First-principles data

According to DFT (PBEsol), La₂Pt₃Pd₃ (space group P4̄m2, No. 115) (-1% biaxial strain in the (100) plane) has an energy relative to the unstrained cell of 1.965 meV/atom and a mean in-plane stress, positive in tension of -1.895 GPa. According to DFT (PBEsol), ordered Cd₀.₂Hg₀.₂Zn₀.₆S (space group R3m, No. 160) has an electron effective mass of 0.11 m_e. According to LDA (VWN), NiPd (space group R3̄m, No. 166) has a calculated band gap of 0.00 eV. According to DFT (PBEsol), Cd₆SSe₂Te₃ (space group C2/m, No. 12) has a density of 7.105 g/cm³, a mean distance to the nearest neighbour of 2.825 Å, a lattice constant a of 7.045 Å, a lattice constant b of 12.21 Å, a lattice constant c of 7.168 Å and a β of the conventional cell of 109.0 °. At the HSE06@PBE level, elpasolite Cs2LiYCl6 (space group Fm-3m) (+1% biaxial strain in the (110) plane) shows a calculated smallest direct gap of 6.537 eV. Measurements on unstrained Cs2LiYCl6 (Fm-3m) find a band gap of 7.5 eV (estimate from optical spectroscopy). At the PBE+D3(BJ) level, PtS₂ (space group P3̄m1, No. 164) (-1% biaxial strain in the (0001) plane) shows a volume of 17.2 Å³/atom. When unstrained PtS2 (P-3m1) is measured, the volume is 18.26 Å³/atom (diffraction). According to SevenNet-l3i5 (machine-learned potential), ordered Li₂TiSn₀.₅Si₀.₅O₅ (space group P4̄m2, No. 115) has a volume of 11.4 Å³/atom. At the PET-MAD-S 1.6 (machine-learned potential) level, MoRu₂Al (space group Fm3̄m, No. 225) (on the lattice of NbRu2Al) shows a longitudinal speed of sound in a polycrystal of 5.760 km/s, a transverse speed of sound in a polycrystal of 2.917 km/s and an elastic Debye temperature of 398.4 K.